Simulation summary

LaNiCuGa (#160) (uniaxially strained by -3% along [1-100]) was studied in r²SCAN, where its lowest optical phonon frequency at Γ (imaginary shown as negative) equals 79.31 cm⁻¹.
Within EAM (force field), MoAu3 (#166) (fixed MoPd3 cell) (remark: without LO-TO splitting) is found to have a highest-frequency Γ mode without LO–TO splitting of 196 cm⁻¹.
Hf2Ag (#139) (fixed Ti2Ag cell) was studied in r²SCAN, where its electronic density of states near the Fermi level (within about 0.2 eV) equals 0.558 states/eV per atom, its ⟨vF⟩ equals 4.799 10⁵ m/s, its polarization-averaged intraband plasma energy equals 5.000 eV, its Drude ħω_p (ab-plane component) equals 4.663 eV, its c-axis unscreened plasma energy equals 5.612 eV and its direction-averaged ρλ equals 12.07 10⁻¹⁶ Ω m².
Within DD-r2SCANH, Ag2SnF6 (#162) is found to have a theoretical minimum direct energy gap of 5.826 eV.
Within HISS, paramontroseite VO2 (-2% isotropic strain within the (001) plane) (remark: doubtful) is found to have a theoretical band gap of 2.36 eV. In the lab, unstrained VO2 (monoclinic) shows a band gap of 0.7 eV (semiconducting phase below 68 C).
Cs3TlF4 (R3m) (+1% biaxial strain in the (0001) plane) was studied in evGW0@r2SCAN, where its theoretical band gap equals 6.95 eV.
Within r2SCAN+rVV10, Hf4Al3 (P6/mmm) is found to have a volume per atom of 18.9 Å³ per atom.
Within HSE06+D3(BJ), InGeBiS (#156) is found to have a theoretical band gap of 0.50 eV.
Within r2SCAN+D3(BJ), Cu2ZnSnSe4 (I-42m) is found to have a volume per atom of 22.7 Å³ per atom. Measurements on it find a volume of 22.93 Å³/atom (diffraction).
Na2WOCl5 (#107) was studied in PBEsol, where its volume per atom equals 24.8 Å³ per atom.
AcScWO6 (#149) was studied in PBEsol, where its lowest optical phonon frequency at Γ (imaginary shown as negative) equals 85.22 cm⁻¹, its mean high-frequency relative permittivity equals 4.568, its static refractive index n(0) averaged over directions equals 2.137 and its ne − no equals -0.138.
Within HSE12s, SnGe3C2 (#8) (at p = 4 GPa) (remark: doubtful) is found to have an electronic density of states near the Fermi level (within about 0.2 eV) of 0.242 states/eV per atom.
Within r²SCAN, HfTi3S8 (#166) is found to have an E_form of -1.57 eV per atom.
Within GW (G₀W₀@r2SCAN), Mg2AlTaO6 (Fm-3m) is found to have a theoretical band gap of 3.35 eV.
ScSbO4 (#65) (uniaxially strained by +1.6% along [010]) was studied in PET-OMat-S+D3(BJ) (machine-learned potential), where its average lattice thermal conductivity at room temperature equals 26.07 W/(m·K) and its mean phonon thermal conductivity κph at room temperature, excluding phonon-isotope scattering equals 26.20 W/(m·K).
NbVN2 (Pmm2) (1 + 1 superlattice) was studied in rMS-RPBEl, where its E_form equals -0.99 eV per atom.
Within r2SCAN+D3(BJ)+SOC, Sc3In3Ga2N8 (#10) is found to have a theoretical minimum direct energy gap of 2.074 eV.
Zr2Te3SeCl4 (#8) (+1.5% shear, axes [100] and [010]) was studied in LDA, where its theoretical minimum direct energy gap equals 0.964 eV.
BaSr5SO3Te2 (#8) was studied in DD-r2SCANH+SOC, where its theoretical minimum direct energy gap equals 2.644 eV.
Within r²SCAN, Ge2BiSbSe5 (#8) (remark: without LO-TO splitting) is found to have a highest-frequency Γ mode without LO–TO splitting of 209 cm⁻¹.
Within r2SCAN+rVV10, BaTiO3 (P21/m) (remark: doubtful: it includes the strain energy of another functional's geometry) is found to have an E_form of -3.37 eV per atom. Experiment gives BaTiO3 (P4mm) a formation enthalpy of -1659.8 kJ/mol (298 K).
V3W (#225) was studied in HSE06 (remark: without LO-TO splitting), where its highest-frequency Γ mode without LO–TO splitting equals 282 cm⁻¹.
Within r2SCAN+SOC, HfTa3Pd2Sb6 (#42) is found to have a volume per atom of 20.8 Å³ per atom.
MgYNO (#26) was studied in HSE06, where its theoretical minimum direct energy gap equals 2.608 eV, its Voigt–Reuss–Hill shear modulus equals 46.49 GPa, its E_VRH equals 123.9 GPa, its Voigt-Reuss-Hill Poisson ratio ν_VRH equals 0.333, its speed of sound (longitudinal, polycrystalline) equals 6.685 km s⁻¹ and its isotropic aggregate VS equals 3.347 km s⁻¹.
Within HISS, FePd3 (#166) is found to have an electronic density of states near the Fermi level (within about 0.4 eV) of 0.339 states/eV per atom, a spin polarization ratio near the Fermi energy of -38.86 % and a largest local magnetic moment (spin contribution) of 3.918 μ_B. Experiment gives FePd3 (Cu3Au type, Pm-3m) an ordered moment of 2.73 μB (for Fe, 300 K, neutron diffraction and magnetization).
Cu3TaS2Te2 (#35) was studied in LDA, where its theoretical minimum direct energy gap equals 1.645 eV.
Within HSE06, VSn2Se4Te2 (#12) (remark: not the ground state) is found to have a theoretical band gap of 0.00 eV.
CdHg3Se4 (#215) was studied in HSE06, where its theoretical band gap equals 0.25 eV.
Mn2InGa (#123) (fixed Ti2InGa cell) was studied in LDA, where its magnetization M equals 1.43 Bohr magnetons per atom.
inverse Heusler Mn2RuSn was studied in optPBE-vdW, where its theoretical band gap equals 0.00 eV.
ScTe (P63/mmc) (+1.6% biaxial strain in the (0001) plane, other dimensions held) was studied in r²SCAN, where its average nearest-neighbour interatomic distance equals 2.950 angstrom, its smallest first-neighbour distance of tellurium equals 2.928 angstrom and its longest Te–neighbour distance in the first coordination sphere equals 3.015 angstrom.
CdZn2SSe2 (#119) was studied in HSE06, where its theoretical band gap equals 2.12 eV.